crystal & space group & case & theory & result & measured \\
\hline
Ti2Ir4BeZn & R-3m & - & r²SCAN & magnetic moment 0.00 μB per atom & - \\
CoNiB & Fmmm & - & r²SCAN & largest atomic moment 1.48 μB; magnetisation 0.00 T; size of the spin polarisation at Fermi level 0.00 %; lead of parallel spins over the best other order -44 meV per magnetic atom & - \\
tetragonal SiB4O8 & I-4 & - & r²SCAN & magnetic moment 0.00 μB per atom & - \\
Ir4Ga3Al & P4/mmm & - & r²SCAN & formation energy -0.58 eV per atom & - \\
orthorhombic scandium gallium oxide ScGaO3 & Pna21 & - & r²SCAN & bulk modulus 175 GPa & - \\
CsInSb4 & C2 & - & r²SCAN & bulk modulus 14 GPa & - \\
tetragonal Al5SiAs4 & I-4 & - & r²SCAN & width of the clear window above the lowest plasmon 0.00 eV; width of the hyperbolic range of photon energy 0.00 eV; chroma C* 10; lightness L* 54; redness a* -1; yellowness b* -10 & - \\
Ta6O & C2/m & - & r²SCAN & formation energy -0.62 eV per atom & - \\
cubic Mg-Pt-Cu compound Mg2PtCu & Fm-3m & spin-orbit: if heavy & the bands' velocities (r2SCAN, with PBEsol's spin-orbit correction) & plasma energy in r2SCAN 7.44 eV & - \\
(100)-oriented tetragonal Mg-Rh-In compound MgRhIn surface & P42/mmc & - & r²SCAN & work function 3.75 eV & - \\
monoclinic TlPbCo2GeO4(PO4) & P21 & - & r2SCAN+U & formation energy -1.75 eV per atom & - \\
Sr2MnO4 & I4/mmm & - & r2SCAN+U & lowest optical vibration at Γ 132 cm⁻¹ & - \\
orthorhombic magnesium zirconium sulfide Mg6ZrS8 & Cmmm & - & HSE06 & theoretical band gap 2.92 eV & - \\
monoclinic Ti8C4N3 & C2/m & - & r²SCAN & shear modulus 182 GPa; Young's modulus 439 GPa & - \\
cubic Os-Ta-Al compound Os2TaAl & Fm-3m & temperature: 300 & HSE06 & lattice thermal conductivity in its best direction at 300 K by the Boltzmann equation in HSE06 48.36 W/(m K); mean lattice thermal conductivity with one isotope of each element at 300 K by the Boltzmann equation in HSE06 49.61 W/(m K); share of the heat-carrying phonons' scattering that is by four-phonon collisions at 300 K by the Boltzmann equation in HSE06 4.3 %; free path beyond which half of the heat is carried at 300 K by the Boltzmann equation in HSE06 130.2 nm; lattice thermal conductivity along a at 300 K by the Boltzmann equation in HSE06 48.36 W/(m K); lattice thermal conductivity along b at 300 K by the Boltzmann equation in HSE06 48.36 W/(m K) & - \\
(110)-oriented cubic Y-Zr-Pd compound YZrPd6 surface & Fm-3m & - & r²SCAN & work function 3.98 eV & - \\
CsBiSb & C2/m & - & r2SCAN+rVV10 & formation energy -0.39 eV per atom & - \\
triclinic cobalt osmium arsenide CoOs2As6 & P-1 & - & r²SCAN & volume 16.5 Å³ per atom & - \\
triclinic MnSi3P5 & P1 & - & HSE06 & theoretical band gap 1.65 eV & - \\
orthorhombic Li2Zn2InGa5As8 & Pmm2 & - & r2SCAN+rVV10 & formation energy -0.47 eV per atom & - \\
cubic In-Sn compound In3Sn & Pm-3m & - & r²SCAN & spin polarisation of the current, negative for the minority spin 0.00 %; lowest plasma frequency of any direction 9.93 eV; highest plasma frequency of any direction 9.93 eV; resistivity times mean free path 7.6 10⁻¹⁶ Ω m²; resistivity times mean free path, along the best axis 7.6 10⁻¹⁶ Ω m²; resistivity times mean free path, along the worst axis 7.6 10⁻¹⁶ Ω m² & - \\
(011)-oriented orthorhombic NbON surface & Pbca & - & r2SCAN+rVV10 & surface energy 1.75 J/m² & - \\
cubic barium gallium tantalum oxide Ba2GaTaO6 & Fm-3m & temperature: 300 & Boltzmann equation in PET-MAD, on a structure that the potential relaxed and DFT didn't & share of the lattice thermal conductivity that is tunnelling between modes at 300 K by the Boltzmann equation in a learned potential 4.37 %; share of the heat-carrying phonons' scattering that is by four-phonon collisions at 300 K by the Boltzmann equation in a learned potential 4.9 %; free path beyond which half of the heat is carried at 300 K by the Boltzmann equation in a learned potential 31.0 nm; lattice thermal conductivity along a at 300 K by the Boltzmann equation in a learned potential 9.58 W/(m K); lattice thermal conductivity along b at 300 K by the Boltzmann equation in a learned potential 9.58 W/(m K); lattice thermal conductivity along c at 300 K by the Boltzmann equation in a learned potential 9.58 W/(m K) & - \\
rhombohedral Sc2In2Te3Se & R3m & - & Meep, on r2SCAN & wire-grid extinction ratio at 365 nm 42.2 dB; wire-grid transmittance at 365 nm 62 % & - \\
monoclinic Li3Ti4PdPt3In3Sn & Cm & - & HSE06 & theoretical least direct gap 1.23 eV & - \\
monoclinic Se2S & P2/c & - & r2SCAN+rVV10 & volume 27.0 Å³ per atom & - \\
β-SnS & Cmcm & - & rev-vdW-DF2 & magnetic moment 0.00 μB per atom & - \\
Ca2Tc6Zn7 & P31m & - & r²SCAN & magnetic moment 0.00 μB per atom & - \\
orthorhombic cesium dysprosium cadmium selenide CsDyCdSe3 & Cmcm & - & r2SCAN+rVV10 & volume 30.9 Å³ per atom & volume = 31.00 Å³/atom (153 K, diffraction) \\
rhombohedral thallium nickel manganese oxide Tl2NiMnO6 & R3 & - & r2SCAN+U & formation energy -1.19 eV per atom & - \\
double perovskite Sr2YIrO6 & P21/c & - & PBEsol & mean spin polarisation of a current that phonons alone scatter -100 %; largest spin polarisation along any direction of a current that phonons alone scatter 100 %; size of the mean spin polarisation of a current that phonons alone scatter 100 %; phonon-limited resistivity at 300 K along the best direction 72.65 μΩ cm & - \\
half-Heusler TaIrGe & - & temperature: 300, grain: 20, mass of: Ta, mass: 51.0 & Boltzmann equation in r2SCAN+rVV10, with Ta's mass set to 51 & mean lattice thermal conductivity in grains of 20 nm at 300 K by the Boltzmann equation in r2SCAN, with one element's mass changed 7.07 W/(m K) & - \\